Th3Pt5 (P-62m, #189) by r2SCAN → volume 22.0 Å³/atom
CsSc5Se8 (C2/m, #12) by r2SCAN → volume 26.2 Å³/atom
Ba2Sc2O5 (Pbam, #55) by r²SCANh → volume 15.6 Å³/atom
VCr2C2 (Cmc21) by PBEsol → volume 8.9 Å³/atom; vs measured: VCr2C2 (Cmcm): volume 9.27 Å³/atom (diffraction)
Ba3SrSn2O6 (P-3m1, #164) by r2SCAN → volume 20.1 Å³/atom
Cu3Mo2O8(OH)2 (P-1) by r²SCAN+U → volume 12.2 Å³/atom; vs measured: volume 12.19 Å³/atom (296 K, diffraction)
TiAl3-type VPt3 by r2SCAN → volume 14.7 Å³/atom; vs measured: volume 14.36 Å³/atom (diffraction)
FeCo3Al2 (P4/mmm) by r2SCAN → volume 11.4 Å³/atom
ZrNiSb (Pnma) by LDA → volume 17.0 Å³/atom
Ba10Gd3Y2Cu15O35 (Pmmm, #47) by r2SCAN → volume 13.3 Å³/atom
orthorhombic silicon diphosphide (Pbam, #55) by r²SCAN+rVV10 → volume 20.7 Å³/atom; vs measured: SiP2 (Pa-3): volume 15.36 Å³/atom (diffraction)
TeF6 (tellurium(VI) fluoride) (R-3, #148) by r²SCAN+rVV10 → volume 13.7 Å³/atom
In2Ti2O7 (C2/m, #12) by r2SCAN → volume 13.7 Å³/atom
SmCrO3 (Pnma) by r²SCAN+U → volume 11.3 Å³/atom; vs measured: SmCrO3 (Pm-3m): volume 11.50 Å³/atom (diffraction)
NbRuB3 (Cmcm, #63) by r2SCAN → volume 9.4 Å³/atom
σ-dinickel diphosphate by r²SCAN+U → volume 10.4 Å³/atom; vs measured: volume 10.42 Å³/atom (diffraction)
MgZn2Te3 (Cc, #9) by r²SCAN+rVV10 → volume 29.8 Å³/atom
Li3BiO4 (P2/c) by r2SCAN → volume 10.2 Å³/atom
U2AsN2 (P-3m1, #164) by r2SCAN → volume 17.4 Å³/atom
YRhGe2 (Immm) by r2SCAN → volume 18.8 Å³/atom
Pd2B (Pnnm) by r2SCAN → volume 12.7 Å³/atom; vs measured: volume 12.47 Å³/atom (diffraction)
LaAuSn2 (P4/nmm, #129) by r2SCAN → volume 26.4 Å³/atom
HfTiO4 (hafnium titanate) (P2/c, #13) by r2SCAN → volume 11.1 Å³/atom
PCl2F (Pnma, #62) by r²SCAN+rVV10 → volume 24.0 Å³/atom
Zr3AlO (Cmcm) by r2SCAN → volume 17.2 Å³/atom
bismuthinite (bismuth sulphide) by r²SCAN+rVV10 → volume 25.1 Å³/atom; vs measured: volume 25.11 Å³/atom (diffraction)
Fe3Al2Ge4 (Cmcm, #63) by r2SCAN → volume 13.9 Å³/atom
Fe2CoB2 (P4/mbm, #127) by r2SCAN → volume 8.7 Å³/atom
La3Au3Bi4 (I-43d, #220) by r2SCAN → volume 28.1 Å³/atom
Nd3RuO7 (Amm2, #38) by r2SCAN → volume 14.0 Å³/atom
NbNiRh2 (R-3m, #166) by r2SCAN → volume 13.8 Å³/atom
MnPd2 (Pnma, #62) by r2SCAN → volume 14.8 Å³/atom